Within DFT-r2SCAN, Si7C (P3m1, no. 156) (-1.6% axial strain in the [11-20] direction) is found to have a density of states at the Fermi level of 0.062 states/eV per atom. SrAg5 (P6/mmm) was studied in vdW-DF-cx (remark: doubtful), where its density of states at the Fermi level equals 0.408 states/eV per atom. Within DFT-PBE, NaCl-type ScSb (cell parameters taken from ScBi) is found to have a density of states at the Fermi level of 0.177 states/eV per atom and a mean Fermi velocity of 6.086 10⁵ m/s. NiPt (P-6m2, no. 187) was studied in DFT-PBEsol, where its density of states at the Fermi level equals 1.724 states/eV per atom, its spin polarisation near the Fermi level equals -75.97 % and its largest spin moment on one atom equals 0.797 μB. When Ni0.5Pt0.5 (alloy, Fm-3m) is measured, the ordered moment is 0.28 μB (for Ni, magnetic diffuse neutron scattering). Pd3PtGe2Ga2 (Pm, no. 6) (cell parameters taken from Pd3PtGe2Si2) was studied in DFT-r2SCAN, where its density of states at the Fermi level equals 0.283 states/eV per atom. PtPd2GaAl2 (Cmmm, no. 65) was studied in DFT-r2SCAN, where its density of states at the Fermi level equals 0.294 states/eV per atom. Cu3Au-type Pt3In ((111) biaxial strain, ε = +1.6%) was studied in DFT (LDA), where its density of states at the Fermi level equals 0.782 states/eV per atom, its mean Fermi velocity equals 3.924 10⁵ m/s, its energy relative to the unstrained cell equals 8.810 meV/atom and its mean in-plane stress, positive in tension equals 5.400 GPa. Within DFT-PBEsol, CaCu5 (P6/mmm, no. 191) is found to have a density of states at the Fermi level of 0.426 states/eV per atom.